DFT results

Task: estimate the r2SCAN result for NaScTe2 in R-3m (remark: without LO-TO splitting).
Answer: highest Γ-point phonon frequency 246 cm^-1

Task: estimate the PET-OMat-S (machine-learned potential) result for CdZn5STe3Se2 in Pm (remark: without LO-TO splitting).
Answer: highest Γ-point phonon frequency 263 cm^-1

Task: estimate the MACE-MPA-0 (machine-learned potential) result for AuCoS2 in R-3m (remark: without LO-TO splitting).
Answer: highest Γ-point phonon frequency 366 cm^-1

Task: estimate the PET-OMat-S (machine-learned potential) result for Y2Hf3NbRh6 in I4mm (remark: without LO-TO splitting).
Answer: highest Γ-point phonon frequency 181 cm^-1

Task: estimate the MACE-MPA-0 (machine-learned potential) result for CaFeCl5 in C2/c (remark: not the ground state; without LO-TO splitting).
Answer: highest Γ-point phonon frequency 277 cm^-1

Q: What does PET-OMAD-S (machine-learned potential) give for Ta2Ag in Fmmm (remark: without LO-TO splitting)?
A: The highest Γ-point phonon frequency is 163 cm^-1.

Q: What does PET-OMAD-S (machine-learned potential) give for Zn3AsCl3 in Pm (remark: without LO-TO splitting)?
A: The highest Γ-point phonon frequency is 305 cm^-1.

Task: estimate the MACE-MPA-0 (machine-learned potential) result for YSc2AlC in P4/mmm (remark: without LO-TO splitting).
Answer: highest Γ-point phonon frequency 367 cm^-1

Task: estimate the PBEsol result for ScPt3Ge in P4mm (remark: without LO-TO splitting).
Answer: highest Γ-point phonon frequency 302 cm^-1

Task: estimate the MACE-MPA-0 (machine-learned potential) result for CaTiRhP2 in I-4m2 (remark: without LO-TO splitting).
Answer: highest Γ-point phonon frequency 265 cm^-1

Q: What does PBEsol give for GeHfO3 in R3m (remark: without LO-TO splitting)?
A: The highest Γ-point phonon frequency is 655 cm^-1.

Q: What does r2SCAN give for Ti4WMn5 in P4/mmm (remark: doubtful; without LO-TO splitting)?
A: The highest Γ-point phonon frequency is 306 cm^-1.

Task: estimate the PBEsol result for BaTiP2 in R-3m (remark: without LO-TO splitting).
Answer: highest Γ-point phonon frequency 305 cm^-1

Q: What does HSE06 give for Cu2TeSe6 in P-31m (remark: without LO-TO splitting)?
A: The highest Γ-point phonon frequency is 180 cm^-1.

Q: What does MACE-MPA-0 (machine-learned potential) give for Mo2CrNiN in P4/mmm (remark: without LO-TO splitting)?
A: The highest Γ-point phonon frequency is 496 cm^-1.

Q: What does HSEsol give for Y4AlS3 in I4/mmm (remark: without LO-TO splitting)?
A: The highest Γ-point phonon frequency is 344 cm^-1.

Q: What does PBEsol give for Ca2Pt2Hg in Immm (remark: without LO-TO splitting)?
A: The highest Γ-point phonon frequency is 222 cm^-1.

Q: What does PBEsol give for AgPdNiGa in Pmmm (remark: doubtful: it relaxed to a cell whose proportions differ from the given one's by over 8%; without LO-TO splitting)?
A: The highest Γ-point phonon frequency is 235 cm^-1.

Task: estimate the PBEsol result for SnSiO3 in P2/c (remark: without LO-TO splitting).
Answer: highest Γ-point phonon frequency 1123 cm^-1

Task: estimate the PBEsol result for Cu4LiAl in C2/m (remark: without LO-TO splitting).
Answer: highest Γ-point phonon frequency 509 cm^-1

Task: estimate the PBEsol result for NaTaO2 in P6_3/mmc (remark: without LO-TO splitting).
Answer: highest Γ-point phonon frequency 659 cm^-1

Task: estimate the r2SCAN result for α-niobium dioxide in I4_1/a (+3.6% shear strain between [001] and [110]) (remark: without LO-TO splitting).
Answer: highest Γ-point phonon frequency 780 cm^-1

Task: estimate the HSE06 result for ScIrFeB2 in I-4m2 (remark: without LO-TO splitting).
Answer: highest Γ-point phonon frequency 645 cm^-1

Q: What does PET-MAD-S 1.6 (machine-learned potential) give for Sn7Pb6Si in R3m (remark: without LO-TO splitting)?
A: The highest Γ-point phonon frequency is 278 cm^-1.

Task: estimate the LDA result for carbon disulphide in P4_2/mnm (at 2 GPa) (remark: without LO-TO splitting).
Answer: highest Γ-point phonon frequency 1529 cm^-1
Experimentally, CS2 (Cmce) at ambient pressure has a highest zone-centre phonon of 1530 cm⁻¹ (ATR infrared).

Task: estimate the rVV10 result for C42H24N16Se2 in P-1 (remark: without LO-TO splitting).
Answer: highest Γ-point phonon frequency 3180 cm^-1

Q: What does PBEsol give for La6MoO12 in R-3 (remark: without LO-TO splitting)?
A: The highest Γ-point phonon frequency is 710 cm^-1.

Q: What does r²SCAN+D3(BJ) give for C8H5NiS5 in P21 (at 1.5 GPa) (remark: without LO-TO splitting)?
A: The highest Γ-point phonon frequency is 3267 cm^-1.

Q: What does PBEsol give for Li4Zn3 in P6/mmm (remark: without LO-TO splitting)?
A: The highest Γ-point phonon frequency is 485 cm^-1.

Task: estimate the MACE-MPA-0+D3(BJ) (machine-learned potential) result for C11H12FIN4O3 in P1 (at 2 GPa) (remark: without LO-TO splitting).
Answer: highest Γ-point phonon frequency 3612 cm^-1

Q: What does MACE-MPA-0 (machine-learned potential) give for Ir5Al6 in Immm (remark: without LO-TO splitting)?
A: The highest Γ-point phonon frequency is 361 cm^-1.

Task: estimate the PET-OMat-S (machine-learned potential) result for IrAu5 in C2/m (remark: without LO-TO splitting).
Answer: highest Γ-point phonon frequency 152 cm^-1